In experiments on ZnMn2O4 (I41/amd), the density is 5.2 g/cm³ (hetaerolite). r²SCAN predicts that spinel ZnMn2O4 has a crystallographic density Dx of 5.28 g/cm^3, an E_compound − E_competing phases of -29 meV per atom and an E_coh of 4.75 eV/atom.
r2SCAN+rVV10 gives Pb(OH)4 (space group P21) (no spin) a theoretical electronic band gap of 1.89 eV.
HSE06 gives Rb2MgGeTe4 (space group I-42m) a theoretical minimum direct band gap of 1.67 eV.
r2SCAN+rVV10 predicts that CoPt2Hf3Se12 (space group P-31m) has a relative contribution of selenium p orbitals to the density of states at the Fermi energy of 75 %.
r²SCAN predicts that Ca2PuF7 (space group Immm) has an atomic volume of 13.0 Å^3/atom.
Experimentally, Au2P3 (C2/m) has a volume of 18.77 Å³/atom (diffraction). r2SCAN+rVV10 predicts that Au2P3 (space group C2/m) has an atomic volume of 18.9 Å^3/atom.
r²SCAN predicts that LiMoF6 (space group Fm-3m) has a crystallographic density Dx of 3.06 g/cm^3 and an E_coh of 4.42 eV/atom.
As measured, AuI (P42/ncm) has a density of 8.25 g/cm³ (tetragonal) and a cohesive energy of 501 kJ/mol (heats of formation). r²SCAN predicts that AuI (space group P42/ncm) has a crystallographic density Dx of 7.77 g/cm^3, an E_compound − E_competing phases of -31 meV per atom and an E_coh of 2.43 eV/atom.
r²SCAN predicts that KBaBi4 (space group F-43m) has an atomic volume of 36.3 Å^3/atom.
r²SCAN gives Nb4VGeB2 (space group I4/mcm) a net magnetic moment μ of 0.00 μ_B/atom.
an optimally tuned hybrid (PBE-based, with a spin-orbit correction) predicts that PbBiO2F (space group P21/m) has a theoretical smallest vertical gap minus fundamental gap at the optimally tuned hybrid level of 0.11 eV.
Experiment gives BaH2 (α, PbCl2 type, Pnma) a formation enthalpy of -172 kJ/mol, or -0.594 eV/atom (298 K). r²SCAN gives BaH2 (space group P4/nmm) a ΔEf of -0.61 eV/atom.
r²SCAN gives Li3Mn2Nb3O12 (space group R3) (remark: the magnetic order is undecided) a largest atomic magnetic moment of 4.00 μB, a saturation magnetization of 0.11 T and an energy gain of the FM state over the most stable alternative spin configuration of -42 meV per magnetic atom.
r2SCAN+rVV10 predicts that CuCr2Te3Br (space group Ima2) has a ΔEf of -0.46 eV/atom.
r²SCAN gives Li5Ta3S10 (space group C2/m) (no spin) a ΔEf of -1.27 eV/atom.
the Bethe-Salpeter equation (on r2SCAN's bands) predicts that Ba2IrH5 (space group Cc) (gap: HSE06) has an Eb^BSE (lowest singlet exciton) of 0.326 eV, an energy of the first bright exciton relative to the lowest singlet exciton of 118 meV and an E(S1) − E(T1) of 44.4 meV.
r²SCAN gives Na3Mn2NiP3 (space group P4/nmm) a crystallographic density Dx of 3.42 g/cm^3, an E_compound − E_competing phases of 12 meV per atom, an E_coh of 3.37 eV/atom and a total density of states (TDOS) at EF of 0.21 per eV per atom.
GGA-PBE predicts that SrAl2S4 (space group I-4) has a ΔEf of -1.43 eV/atom.
GGA-PBE gives BaFe2O4 (space group P6322) a ΔEf of -1.85 eV/atom.
r²SCAN predicts that Pa2O4S (space group R-3m) has a net magnetic moment μ of 0.00 μ_B/atom.
r²SCAN gives CaZn7Fe2O10 (space group Cm) a ΔEf of -1.67 eV/atom.
r²SCAN gives Li3Pd2Tl (space group P-62m) a net magnetic moment μ of 0.00 μ_B/atom.
r2SCAN+rVV10 gives Hg2PtI6 (space group P21/c) an atomic volume of 37.0 Å^3/atom.
Measurements on UGeTe (I4/mmm) find a density of 9.81 g/cm³ (tetragonal, X-ray density). r²SCAN predicts that UGeTe (space group I4/mmm) has a crystallographic density Dx of 9.48 g/cm^3, an E_compound − E_competing phases of 38 meV per atom, an E_coh of 4.63 eV/atom and a total density of states (TDOS) at EF of 0.88 per eV per atom.
GGA-PBEsol gives TcMnSi2 (space group P21) a ΔEf of -0.53 eV/atom.
r2SCAN+rVV10 gives ThI2Br2 (space group I41md) a ΔEf of -1.64 eV/atom.
r2SCAN+rVV10 predicts that Hg2Cd3S4Cl2 (space group Cm) has a crystallographic density Dx of 5.30 g/cm^3, an E_compound − E_competing phases of 71 meV per atom and an E_coh of 2.55 eV/atom.
r²SCAN predicts that LiCuFe2S4 (space group P-1) has a crystallographic density Dx of 3.39 g/cm^3 and an E_coh of 4.03 eV/atom.
GGA-PBE predicts that Na12Zn4As3 (space group R3m) has a crystallographic density Dx of 2.78 g/cm^3, an E_compound − E_competing phases of 31 meV per atom, an E_coh of 1.64 eV/atom and a total density of states (TDOS) at EF of 0.23 per eV per atom.
r²SCAN gives W3MnB4 (space group Pmm2) a largest atomic magnetic moment of 2.52 μB, a saturation magnetization of 0.39 T, a magnitude of the spin polarization at the Fermi level of 10 % and an energy gain of the FM state over the most stable alternative spin configuration of 7 meV per magnetic atom.
r2SCAN+rVV10 predicts that Cu2CdI4 (space group I-42m) has a theoretical electronic band gap of 1.70 eV.
GGA-PBE predicts that Sm2Pt2Cd (space group P4/mbm) (element: H) has an average binding energy per inserted H atom of 0.12 eV.